MnPt9Au2 (P4/mmm), (100)-plane biaxial strain: +1.5%, cell clamped out of plane | r2SCAN | net spin moment 0.5 μB per atom
CrRu3 (Pm-3m), in the unit cell of CrCo3 | WC | net spin moment 0.0 μB per atom
CuGa4MnSe8 (R3m), (0001)-plane biaxial strain: +4.5%, cell clamped out of plane | PBEsol | net spin moment 0.3 μB per atom
UPd2Al3 (P6/mmm) | PBEsol+D3(BJ)-ATM (remark: not the ground state) | net spin moment 0.3 μB per atom
MnCu5As (P4/mmm), external pressure of 20 GPa | PBEsol | net spin moment 0.5 μB per atom
LaMnSbO6 (P312), at 9 GPa | r2SCAN | net spin moment 0.3 μB per atom
Fe6CSi2 (P-62m), moments aligned ferromagnetically | r2SCAN+rVV10 | net spin moment 1.4 μB per atom
NaCa2Fe2N3 (Cc) | r2SCAN | net spin moment 0.0 μB per atom
FeCo3Pt3 (Cm), in the unit cell of FeCo3Ni3 | PBEsol | net spin moment 0.9 μB per atom
GdLi2Au3 (P4/mmm) | PBEsol+SOC | net spin moment 1.2 μB per atom
HfV2N (Cmmm), in the unit cell of HfTi2N | r2SCAN | net spin moment 0.2 μB per atom
MnCo2Ni9 (P4/mmm) | r2SCAN | net spin moment 1.2 μB per atom
B2 MnNi (Pm-3m) | HSE06 | net spin moment 0.1 μB per atom
CrWCo10 (Cm) | PBEsol (remark: doubtful) | net spin moment 0.8 μB per atom
CrB2 (chromium diboride) (Cmmm), parallel (FM) spin order | PBEsol | net spin moment 0.2 μB per atom
Co2Pt4AuPd (P4mm) | HSE06 | net spin moment 0.7 μB per atom
NiTiO3 (nickel titanium trioxide) (R-3), R-3 configuration, 62% heteroatomic pairs | mTASK (remark: not the ground state) | net spin moment 0.4 μB per atom
L12 Fe3Pt | LDA | net spin moment 2.0 μB per atom [experimental value: saturation moment per atom = 2.15 μB]
RbCrS2O8 (P-3), shear strain of +3.6% between the [0001] and [1-100] directions | PBEsol+SOC | net spin moment 0.2 μB per atom [experimental value: unstrained RbCrS2O8 (P-3): saturation moment per atom = 0.25 μB (powder, 1.8 K, magnetisation against field)]
Mn2HfZr2S8 (C2/m) | r2SCAN | net spin moment 0.8 μB per atom
ScTiCu4Ga2 (P4/mmm) | LDA (VWN) (remark: doubtful: the smearing may have much effect on the result) | net spin moment 0.0 μB per atom
Ru2Al2Co (R3m) | r2SCAN | net spin moment 0.3 μB per atom
La2NiSnO6 (P4/mmm), external pressure of 3 GPa | r2SCAN | net spin moment 0.2 μB per atom
NpCuS2 (P2_1/c) | LDA | net spin moment 1.0 μB per atom
Fe2AgGa3 (P4/mmm), moments aligned ferromagnetically | LDA | net spin moment 0.1 μB per atom
Cs2PuCl6 (cesium hexachloroplutonate(IV)) (P-3m1) | r2SCAN | net spin moment 0.4 μB per atom
MgMnMo2O8 (P2), -0.5% biaxial strain in the (010) plane | r2SCAN | net spin moment 0.4 μB per atom
MnFe8Co2Ni (Pmm2), on the lattice of MnFe8Pt2Ni | PBEsol (remark: doubtful) | net spin moment 1.6 μB per atom
Ni5Pd (P4/mmm) | r2SCAN+rVV10 | net spin moment 0.7 μB per atom
YNi2Al3 (P6/mmm) | PBE | net spin moment 0.0 μB per atom
ZrTiVS6 (Cm), in the unit cell of ZrTiVSe6 | HSE06+D3(BJ) | net spin moment 0.1 μB per atom
Mo2FeB2 (molybdenum iron boride) (P4/mbm), under biaxial strain of +1.6% in the (110) plane | r2SCAN | net spin moment 0.5 μB per atom